Computed values

Compound & Space group & Functional & Bulk resistivity at room temperature [μΩ·cm] & lab value \\
\hline
LaAu₂Si₂ & I4/mmm & DFT-r2SCAN & 18.0 & - \\
B2 YIn & - & DFT-r2SCAN & 28.0 & - \\
Sc₂Ni₂Sn & P4/mbm & PBEsol with spin–orbit coupling & 27.0 & - \\
NiAs-type IrSn & - & PBEsol with spin–orbit coupling & 13.0 & - \\
LaMgZn₂In & I-4m2 & DFT-r2SCAN & 22.0 & - \\
Heusler Co₂HfSn & Fm-3m & DFT-PBEsol & 27.0 & - \\
Hf₆GaBi₂ & P-62m & DFT-r2SCAN & 56.0 & - \\
La₃MgO & Pm-3m & DFT-r2SCAN & 26.0 & - \\
Lu₅In₃O & I4/mcm & DFT-r2SCAN & 55.0 & - \\
SrPd₂Si₂ & I4/mmm & DFT-r2SCAN & 23.0 & - \\
EuPdIn₂ & Cmcm & DFT-PBEsol & 20.0 & - \\
vanadium aluminum carbide MAX phase & P6₃/mmc & DFT-r2SCAN & 19.0 & resistivity = 80 μΩ cm (polycrystal, 295 K, four-probe) \\
ordered Ta₂W₀.₅Mo₀.₅ & P4/mmm & DFT-r2SCAN & 13.0 & - \\
LaCoGe₃ & I4mm & DFT-r2SCAN & 26.0 & - \\
Ba4Nb14O23 & Cmmm & DFT-PBEsol & 71.0 & - \\
Li₃Al₂ & R-3m & DFT-r2SCAN & 11.0 & - \\